DFT results

Co3Cu (space group I4/mmm)
functional: TM
electronic density of states near the Fermi level (within about 0.2 eV): 1.045 states/eV per atom
Fermi-surface average of vF: 2.859 10⁵ m/s
spin polarization near the Fermi level: -72.77 %
highest spin magnetic moment among all atomic sites: 1.817 μB

La2PdZnAs2O2 (space group P-4m2), +1.6% uniaxial strain along [100], other dimensions held
functional: GGA-PBEsol
electronic density of states near the Fermi level (within about 0.2 eV): 0.446 states/eV per atom
strain energy: 2.138 meV atom⁻¹
stress along the uniaxial loading direction (positive for tension): 2.415 GPa

tetragonal MnFe₂Co₃ (space group P4/mmm)
functional: GGA-PBEsol
electronic density of states near the Fermi level (within about 0.2 eV): 0.536 states/eV per atom
spin polarization near the Fermi level: 19.25 %
highest spin magnetic moment among all atomic sites: 3.000 μB

tetragonal CrAsSiO (space group P4/nmm)
functional: PBEsol+SOC
remark: doubtful
electronic density of states near the Fermi level (within about 0.2 eV): 0.288 states/eV per atom

tetragonal Ti₃Ru (space group P4/mmm)
functional: HSE
electronic density of states near the Fermi level (within about 0.2 eV): 0.819 states/eV per atom
Fermi-surface average of vF: 3.556 10⁵ m/s

cubic nickel disilicide (space group Fm3̄m), ε_[110] = +1%, uniaxial
functional: BEEF-vdW
electronic density of states near the Fermi level (within about 0.2 eV): 0.303 states/eV per atom
Fermi-surface average of vF: 6.897 10⁵ m/s
unscreened plasma energy averaged over polarisation directions: 5.716 eV
ρ0λ averaged over transport directions: 12.42 10⁻¹⁶ Ω m²
strain energy: 0.511 meV atom⁻¹
stress along the uniaxial loading direction (positive for tension): 1.250 GPa
observed: unstrained NiSi2 (Fm-3m): plasma energy 4.6 eV

Nb2Fe (space group I4/mcm)
functional: OFR2
electronic density of states near the Fermi level (within about 0.2 eV): 1.042 states/eV per atom

hexagonal TiTaAlC (space group P6₃mc)
functional: GGA-PBEsol
electronic density of states near the Fermi level (within about 0.2 eV): 0.342 states/eV per atom

cubic Au₇Si (space group Fm3̄m)
functional: TM
electronic density of states near the Fermi level (within about 0.2 eV): 0.286 states/eV per atom

BaAg2Zn (space group R-3m)
functional: N12
electronic density of states near the Fermi level (within about 0.2 eV): 0.539 states/eV per atom
Fermi-surface average of vF: 5.907 10⁵ m/s

CaPdZnGa2 (space group I-4m2)
functional: optB88-vdW
electronic density of states near the Fermi level (within about 0.2 eV): 0.468 states/eV per atom

Sc2C (space group R-3m), on the lattice of Y2C
functional: r²SCAN
electronic density of states near the Fermi level (within about 0.2 eV): 1.135 states/eV per atom
Fermi-surface average of vF: 1.940 10⁵ m/s